At the DFT (PBE) level, In2O (Pn-3m) shows an atomic volume of 22.6 A^3/atom.
According to DFT (PBEsol), SnPbGeSi (Pmm2) (ε_biax = +3% in the (001) plane) has an atomic volume of 30.0 A^3/atom.
According to PET-OMat-S (machine-learned potential), Zr2CoCu (Pm) has an atomic volume of 17.0 A^3/atom.
At the DFT (PBE) level, InAl2As3 (P3m1) shows an atomic volume of 25.4 A^3/atom.
According to MACE-MPA-0 (machine-learned potential), MgZn4O5 (R3m) (ε_biax = -2% in the (10-10) plane) has an atomic volume of 12.1 A^3/atom.
According to DFT (PBE), Cr4CN3 (Cmmm) (remark: doubtful) has an atomic volume of 9.0 A^3/atom.
At the DFT-LDA level, BN (F-43m) shows an atomic volume of 5.7 A^3/atom. As measured, BN (F-43m) has a volume of 5.91 Å³/atom (diffraction).
According to DFT (PBEsol), Ba2ZnBi2 (Ibam) has an atomic volume of 36.4 A^3/atom. Experiment gives it a volume of 36.96 Å³/atom (200 K, diffraction).
According to DFT (PBE), tetragonal scheelite KO4I has an atomic volume of 18.6 A^3/atom. When KO4I (I41/a) is measured, the volume is 17.49 Å³/atom (diffraction).
At the DFT (PBEsol) level, Ta2NbWCo12 (I4/mmm) (ε_biax = -0.8% in the (001) plane) shows an atomic volume of 11.4 A^3/atom.
At the MACE-MPA-0 (machine-learned potential) level, Pb2TiSnO6 (P4mm) (ε_biax = +3.6% in the (110) plane) shows an atomic volume of 14.3 A^3/atom.
According to DFT-LDA, rock-salt TiN has an atomic volume of 9.2 A^3/atom. Measurements on TiN (Fm-3m) find a volume of 9.51 Å³/atom (diffraction).
According to EAM (force field), α2-Ti3Al (+0.5% uniaxial deformation along [0001]) has an atomic volume of 17.2 A^3/atom. Experiment gives unstrained Ti3Al (P63/mmc) a volume of 16.72 Å³/atom (300 K, diffraction).
At the r2SCAN meta-GGA level, Ni4SiGe3 (Pm) (ε_biax = -1.6% in the (100) plane) shows an atomic volume of 12.7 A^3/atom.
According to MACE-MPA-0 (machine-learned potential), Cs2RbF3 (I4/mmm) has an atomic volume of 26.7 A^3/atom.
According to DFT (PBEsol), LiZnP (F-43m) (+0.5% uniaxial strain along [001]) has an atomic volume of 15.2 A^3/atom. As measured, unstrained LiZnP (F-43m) has a volume of 16.08 Å³/atom (diffraction).
At the DFT (PBE) level, FeSi-type RuSi (P2_13) shows an atomic volume of 13.3 A^3/atom.
At the PBEsol+U level, MgZnO2 (P3m1) (at a pressure of 6 GPa) shows an atomic volume of 11.4 A^3/atom.
At the PET-OMat-S (machine-learned potential) level, Pt2GeSi (P2_1/m) shows an atomic volume of 16.1 A^3/atom.
According to GFN1-xTB (tight binding), InGaAl3P5 (Imm2) has an atomic volume of 22.5 A^3/atom.
According to SevenNet-0 (machine-learned potential), RuCu2Al (F-43m) has an atomic volume of 12.8 A^3/atom.
At the DFT (PBE) level, HfSi2O6 (C222) shows an atomic volume of 17.5 A^3/atom.
At the PET-MAD-S 1.6 (machine-learned potential) level, W2MoO9 (Cmmm) shows an atomic volume of 14.9 A^3/atom.
According to DFT (PBEsol), Sc4RuZnGa2 (R-3m) (-2.25% uniaxial strain along [0001]) has an atomic volume of 17.2 A^3/atom.
At the PET-OMAD-S (machine-learned potential) level, ScPS4 (I-4) shows an atomic volume of 22.1 A^3/atom.
At the CHGNet 0.3.0 (machine-learned potential) level, LaMnZn2 (P4/mmm) (-2% uniaxial deformation along [100]) shows an atomic volume of 20.1 A^3/atom.
According to PET-OMat-S (machine-learned potential), PtGe3SeSTe2 (Pm) has an atomic volume of 23.2 A^3/atom.
According to DFT (PBE), orthorhombic Mo2C (at a pressure of 7.5 GPa) has an atomic volume of 12.3 A^3/atom.
According to PET-OMat-S (machine-learned potential), HfNbTi2Si4 (Pmmm) (+0.8% biaxial strain in the (100) plane) has an atomic volume of 16.0 A^3/atom.
According to SevenNet-l3i5 (machine-learned potential), beta-NbRu has an atomic volume of 16.2 A^3/atom. When it is measured, the volume is 16.14 Å³/atom (diffraction).
According to DFT (PBE), NaMgHBr2 (Pmmm) (at a pressure of 1.5 GPa) has an atomic volume of 21.1 A^3/atom.
At the PBE+U level, Ba2CoBiO6 (I4/mmm) shows an atomic volume of 14.6 A^3/atom.